DFT results

At the r2SCAN+D3(BJ) level, Zn6Te5S [Cm, no. 8] (biaxially strained by -1% in the (001) plane) shows a lowest optical phonon frequency at Γ (imaginary shown as negative) of 35.56 cm⁻¹. At the PBEsol level, intermetallic BaMgPdCd [R3m, no. 160] shows a second-order elastic constant C13 of 19.52 GPa, a second-order elastic constant C33 of 51.43 GPa, a second-order elastic constant C44 of 11.97 GPa, a Hill-averaged Poisson ratio of 0.314, a longitudinal sound velocity vl (polycrystalline) of 3.190 km s⁻¹ and a transverse acoustic velocity vT in polycrystalline form of 1.661 km s⁻¹. At the HISS+SOC level, Na2Ga2OSe3 [C2] shows a computed bandgap energy of 3.22 eV. At the r2SCAN+SOC level, Ga2AlN2As [P3m1, no. 156] (at 6 gigapascals) shows a DOS within ~0.4 eV of EF of 0.106 states/eV per atom. According to PBEsol, intermetallic YZnGa [P6_3mc, no. 186] (at 8 gigapascals) has a cell volume per atom of 17.8 Å³ per atom. According to HSE06, intermetallic ZnYPd2 [P4/mmm, no. 123] has a second-order elastic constant C13 of 81.74 GPa, a second-order elastic constant C33 of 181.6 GPa, a second-order elastic constant C44 of 32.13 GPa, a Hill-averaged Poisson ratio of 0.346, a longitudinal sound velocity vl (polycrystalline) of 4.279 km s⁻¹ and a transverse acoustic velocity vT in polycrystalline form of 2.076 km s⁻¹. According to HSE06, ScNi5 [F-43m] (-0.8% biaxial strain in the (111) plane) has a lowest optical phonon frequency at Γ (imaginary shown as negative) of 118.3 cm⁻¹. At the DD-r2SCANH level, cesium magnesium lead selenide (Cs2MgPbSe4) [I-42m, no. 121] (constrained to the Cs2MgPbTe4 lattice) shows a computed bandgap energy of 2.62 eV. According to PBEsol, SrRhO6I [P312] has a cell volume per atom of 14.0 Å³ per atom. At the PET-OMAD-S (machine-learned potential) level, antimony pentoxide (Sb2O5) [Fdd2, no. 43] (biaxially strained by -1% in the (001) plane) shows a strain energy Es of 0.785 meV atom⁻¹ and an average in-plane stress (σxx + σyy)/2 (tensile > 0) of -0.876 GPa. According to TM, ordered Zr1.5Ti0.5N [Amm2, no. 38] has a ΔHf of -1.33 eV per atom. At the r2SCAN+rVV10 level, AlBN2 [Pm, no. 6] (biaxially strained by +1.5% in the (100) plane) shows a lattice parameter along the a axis of 3.124 angstrom, a lattice parameter b of 2.824 angstrom, a unit-cell parameter c of 4.490 angstrom, a density ρ of 2.840 g/cm^3, a mean nearest-neighbour distance of 1.534 angstrom and a smallest first-neighbour distance of nitrogen of 1.367 angstrom. At the PBEsol level, YFe2GeSi [I4mm, no. 107] (biaxially strained by -0.75% in the (001) plane) shows a lowest optical phonon frequency at Γ (imaginary shown as negative) of 148.5 cm⁻¹. At the HISS level, silver zinc aluminum telluride (AgZn2AlTe4) [I-42m, no. 121] shows a second-order elastic constant C13 of 40.93 GPa, a second-order elastic constant C33 of 69.91 GPa, a second-order elastic constant C44 of 30.54 GPa, a Hill-averaged Poisson ratio of 0.303, a longitudinal sound velocity vl (polycrystalline) of 3.844 km s⁻¹ and a transverse acoustic velocity vT in polycrystalline form of 2.042 km s⁻¹. At the r2SCAN level, Ca4Si2Se7S [Pm] (+1.6% biaxial strain in the (100) plane, other dimensions held) shows a strain energy Es of 3.211 meV atom⁻¹ and an average in-plane stress (σxx + σyy)/2 (tensile > 0) of 1.198 GPa. According to r2SCAN, Zr4CN3 [R-3m, no. 166] (at 9 gigapascals) has a cell volume per atom of 11.9 Å³ per atom. At the PBEsol level, zirconium cadmium nitride (Zr2CdN) [Cmcm, no. 63] shows a cell volume per atom of 16.5 Å³ per atom. At the PET-OMAD-S (machine-learned potential) level, ordered Sn0.5Ge1.5C [P3m1, no. 156] (biaxially strained by +0.8% in the (0001) plane) (remark: without LO-TO splitting) shows a top zone-centre optical mode of 650 cm⁻¹. According to PBEsol, vanadium cobalt selenide (V6CoSe2) [P-62m, no. 189] has a computed bandgap energy of 0.00 eV. According to rVV10, ZnPbSSe [P-6m2, no. 187] has a lowest optical phonon frequency at Γ (imaginary shown as negative) of -56.74 cm⁻¹. At the PBEsol level, chalcopyrite-type NaPN2 shows a density ρ of 3.135 g/cm^3, a mean nearest-neighbour distance of 1.835 angstrom, a lattice parameter along the a axis of 4.974 angstrom, a unit-cell parameter c of 7.020 angstrom and a ⟨dNN⟩ (Na site, 4-fold coordination) of 2.403 angstrom. When it is measured, a = 4.972, c = 6.976 Å (quoted from Landskron et al.). According to HSE06, bismuth indate (BiInO3) [Pna2_1, no. 33] (biaxially strained by +1.5% in the (010) plane) has a lowest optical phonon frequency at Γ (imaginary shown as negative) of 23.52 cm⁻¹. According to r2SCAN+SOC, intermetallic Ti3MoAl4 [C2, no. 5] has a DOS within ~0.2 eV of EF of 0.794 states/eV per atom. At the r2SCAN+SOC level, molybdenum tungsten hydride (MoW2H3) [Cmcm, no. 63] shows a computed bandgap energy of 0.00 eV.